First-principles data

## Fe2V2O7 in P-1, no. 2
r2SCAN+U results
maximum local magnetic moment: 3.92 μ_B
magnetisation μ0M: 0.00 T
E(lowest non-FM order) − E(FM): -50 meV per magnetic atom

## BiNiReO6 in P-1, no. 2
r2SCAN+U results
maximum local magnetic moment: 1.65 μ_B
magnetisation μ0M: 0.00 T
E(lowest non-FM order) − E(FM): -5.3 meV per magnetic atom

## La2I3 in P-3m1, no. 164
r2SCAN+rVV10 results
remark: the magnetic order is undecided
maximum local magnetic moment: 0.14 μ_B
magnetisation μ0M: 0.00 T
modulus of the electron spin polarization P(EF): 0.0 %
E(lowest non-FM order) − E(FM): -1 meV per magnetic atom

## InVF3 in R-3, no. 148
r2SCAN+U results
maximum local magnetic moment: 2.26 μ_B
magnetisation μ0M: 0.00 T
E(lowest non-FM order) − E(FM): -55 meV per magnetic atom

## Ba4Co2Sc2O11 in Cm, no. 8
r2SCAN+U results
maximum local magnetic moment: 2.93 μ_B
magnetisation μ0M: 0.00 T
E(lowest non-FM order) − E(FM): -8 meV per magnetic atom

## TiVO4 in P2_1, no. 4
r2SCAN+U results
remark: the magnetic order is undecided
maximum local magnetic moment: 0.82 μ_B
magnetisation μ0M: 0.21 T
E(lowest non-FM order) − E(FM): 1 meV per magnetic atom

## MnO(OH)2 in C2/m, no. 12
r2SCAN+U results
maximum local magnetic moment: 2.49 μ_B
magnetisation μ0M: 0.00 T
E(lowest non-FM order) − E(FM): -8.3 meV per magnetic atom

## MnPdAs in F-43m, no. 216
r2SCAN meta-GGA results
maximum local magnetic moment: 4.10 μ_B
magnetisation μ0M: 0.92 T
modulus of the electron spin polarization P(EF): 49 %
E(lowest non-FM order) − E(FM): 113 meV per magnetic atom

## AgFeF3 in Cmmm, no. 65
r2SCAN+U results
maximum local magnetic moment: 3.46 μ_B
magnetisation μ0M: 0.00 T
modulus of the electron spin polarization P(EF): 0.0 %
E(lowest non-FM order) − E(FM): -41 meV per magnetic atom

## Cr2F5 in Fmmm
DFT (PBE) results
maximum local magnetic moment: 2.60 μ_B
magnetisation μ0M: 0.00 T
E(lowest non-FM order) − E(FM): -160 meV per magnetic atom
experiment: Cr2F5 (C2/c): ordered moment = 2.66 μB (for Cr, 2 K, neutron powder diffraction)

## Sr4CuFe3O12 in Im-3m, no. 229
r2SCAN meta-GGA results
maximum local magnetic moment: 2.80 μ_B
magnetisation μ0M: 0.49 T
modulus of the electron spin polarization P(EF): 9 %

## NiFeO2(OH)2 in Fdd2, no. 43
r2SCAN+U results
remark: the magnetic order is undecided
maximum local magnetic moment: 3.91 μ_B
magnetisation μ0M: 0.18 T
E(lowest non-FM order) − E(FM): -34 meV per magnetic atom

## MnSeS in Pmn2_1, no. 31
r2SCAN meta-GGA results
maximum local magnetic moment: 4.24 μ_B
magnetisation μ0M: 0.00 T
modulus of the electron spin polarization P(EF): 0.0 %
E(lowest non-FM order) − E(FM): -120 meV per magnetic atom

## HgFePt2O6 in Cmmm, no. 65
r2SCAN+U results
maximum local magnetic moment: 3.59 μ_B
magnetisation μ0M: 0.00 T
E(lowest non-FM order) − E(FM): -7 meV per magnetic atom

## CrVO4 in I4_1md, no. 109
r2SCAN+U results
maximum local magnetic moment: 2.30 μ_B
magnetisation μ0M: 0.60 T
E(lowest non-FM order) − E(FM): 19 meV per magnetic atom
experiment: CrVO4 (CrVO4 type, Cmcm): ordered moment = 2.1 μB (for Cr, neutron diffraction)

## LaFe3Si in P4/nmm, no. 129
DFT (PBE) results
maximum local magnetic moment: 2.35 μ_B
magnetisation μ0M: 0.00 T
modulus of the electron spin polarization P(EF): 0.0 %
E(lowest non-FM order) − E(FM): -3 meV per magnetic atom

## Ra2NiN2 in I4/mmm, no. 139
r2SCAN meta-GGA results
maximum local magnetic moment: 1.03 μ_B
magnetisation μ0M: 0.00 T

## LiNiO2 in C2, no. 5
r2SCAN+U results
maximum local magnetic moment: 1.66 μ_B
magnetisation μ0M: 0.00 T
E(lowest non-FM order) − E(FM): -2 meV per magnetic atom

## Ni5Co3O10 in Cm, no. 8
r2SCAN+U results
maximum local magnetic moment: 2.82 μ_B
magnetisation μ0M: 0.07 T
modulus of the electron spin polarization P(EF): 61 %
E(lowest non-FM order) − E(FM): -78 meV per magnetic atom

## RuMoBr6 in Pmm2, no. 25
r2SCAN+U+rVV10 results
maximum local magnetic moment: 2.18 μ_B
magnetisation μ0M: 0.00 T

## MnCoIrGe in R-3m, no. 166
r2SCAN meta-GGA results
maximum local magnetic moment: 3.46 μ_B
magnetisation μ0M: 1.13 T
modulus of the electron spin polarization P(EF): 88 %
E(lowest non-FM order) − E(FM): 33 meV per magnetic atom

## D03 Fe3Co in Fm-3m
DFT (PBE) results
maximum local magnetic moment: 2.65 μ_B
magnetisation μ0M: 2.35 T
modulus of the electron spin polarization P(EF): 18 %
E(lowest non-FM order) − E(FM): 227 meV per magnetic atom
experiment: Fe3Co (phase not stated): saturation magnetisation = 2.504 T (298 K)

## MnAsO4·H2O in C2/c, no. 15
r2SCAN+rVV10 results
maximum local magnetic moment: 3.26 μ_B
magnetisation μ0M: 0.00 T
E(lowest non-FM order) − E(FM): -11 meV per magnetic atom

## CoB2O4 in P2_1/c, no. 14
r2SCAN+U results
maximum local magnetic moment: 2.57 μ_B
magnetisation μ0M: 0.00 T
E(lowest non-FM order) − E(FM): -2.1 meV per magnetic atom

## FeBO3 in P-31c, no. 163
r2SCAN meta-GGA results
maximum local magnetic moment: 3.94 μ_B
magnetisation μ0M: 0.00 T
E(lowest non-FM order) − E(FM): -169 meV per magnetic atom
experiment: FeBO3 (R-3c): ordered moment = 4.7 μB (for Fe, 77 K), saturation magnetisation = 0.0115 T (300 K, weak ferromagnetic moment)

## InVI3 in R3c, no. 161
r2SCAN meta-GGA results
maximum local magnetic moment: 2.68 μ_B
magnetisation μ0M: 0.00 T
E(lowest non-FM order) − E(FM): -6 meV per magnetic atom

## BiTiRuO6 in P312, no. 149
r2SCAN meta-GGA results
maximum local magnetic moment: 1.54 μ_B
magnetisation μ0M: 0.00 T
E(lowest non-FM order) − E(FM): -36 meV per magnetic atom

## UTiC2 in Pnma
r2SCAN+rVV10 results
maximum local magnetic moment: 0.62 μ_B
magnetisation μ0M: 0.00 T
modulus of the electron spin polarization P(EF): 0.0 %
E(lowest non-FM order) − E(FM): -8 meV per magnetic atom

## cubic perovskite BaPuO3
r2SCAN meta-GGA results
maximum local magnetic moment: 3.60 μ_B
magnetisation μ0M: 0.00 T
E(lowest non-FM order) − E(FM): -39 meV per magnetic atom

## Cu4Be3B3S10 in C2, no. 5
DFT (PBE) results
maximum local magnetic moment: 0.10 μ_B
magnetisation μ0M: 0.03 T
modulus of the electron spin polarization P(EF): 29 %
E(lowest non-FM order) − E(FM): 1 meV per magnetic atom

## AcCuP in P63/mmc
r2SCAN meta-GGA results
maximum local magnetic moment: 0.13 μ_B
magnetisation μ0M: 0.09 T
modulus of the electron spin polarization P(EF): 21 %
E(lowest non-FM order) − E(FM): 7 meV per magnetic atom

## KAgF3 in P2_1/c, no. 14
r2SCAN meta-GGA results
remark: the magnetic order is undecided
maximum local magnetic moment: 0.40 μ_B
magnetisation μ0M: 0.00 T
modulus of the electron spin polarization P(EF): 0.0 %
E(lowest non-FM order) − E(FM): -3 meV per magnetic atom
experiment: KAgF3 (Pnma): ordered moment = 0.47 μB (for Ag, give or take 0.15, at 2 K, by neutron diffraction, on a powder)